r2SCAN meta-GGA gives ordered Mg0.25Cd0.75S (space group #160) ((10-10)-plane biaxial strain: -3%) a volume of 24.0 Å³ per atom.
HSE06 hybrid DFT gives ScInBiO2 (space group #107) (remark: doubtful: the cell and its end members may not have kept one structure) an energy of mixing from Sc2BiO2 and In2BiO2 in the I4/mmm structure of 2.274 meV/atom.
HSE06 hybrid DFT predicts that Ga4BP5 (space group #82) has a calculated band gap of 2.13 eV.
HSE06 hybrid DFT gives CN (space group #58) ((010)-plane biaxial strain: -3%) a lattice constant a of 3.795 Å, a lattice constant b of 5.356 Å, a lattice constant c of 2.286 Å, a density of 3.720 g/cm³, a mean distance to the nearest neighbour of 1.394 Å and a shortest distance from C to its first shell of neighbours of 1.394 Å. In the lab, CN (Pnnm) shows a = 3.935 Å (single crystal, synchrotron single-crystal XRD, on the paper's own axes).
DFT (PBEsol) gives tetragonal scheelite BiVO4 (space group I41/a) (-2% biaxial strain in the (001) plane) an energy relative to the unstrained cell of 7.291 meV/atom and a mean in-plane stress, positive in tension of -4.729 GPa.
DFT (PBEsol) predicts that ordered Mg0.5Hg0.5SnAs1.5P0.5 (space group #1) ((001)-plane biaxial strain: +0.75%) has a lowest optical phonon at the zone centre (negative if imaginary) of 37.21 cm⁻¹.
PBEsol+SOC predicts that ordered Co2Ge0.5Si0.5 (space group #123) (same cell size and shape as Pt4GeSi) has a net magnetic moment of 0.55 μB per atom.
DD-PBE0 gives ZnInAsSe (space group R3m) a calculated smallest direct gap of 0.730 eV.
HSE06 hybrid DFT gives Sr2AsI (space group #166) a calculated band gap of 2.21 eV.
HSE06 hybrid DFT predicts that Sr2RuZnO6 (space group #87) has a volume of 12.2 Å³ per atom.
r2SCAN meta-GGA predicts that MgTe (space group F-43m) (+0.8% biaxial strain in the (001) plane) has a density of 3.722 g/cm³, a mean distance to the nearest neighbour of 2.803 Å, a shortest distance from Mg to its first shell of neighbours of 2.803 Å, a longest distance from Mg to its first shell of neighbours of 2.803 Å and a strain normal to the (001) plane of -1.134 %. Measurements on unstrained MgTe (hexagonal, P63mc) find a density of 3.86 g/cm³.
AM05 predicts that α-tungsten carbide has a lowest optical phonon at the zone centre (negative if imaginary) of 608.0 cm⁻¹.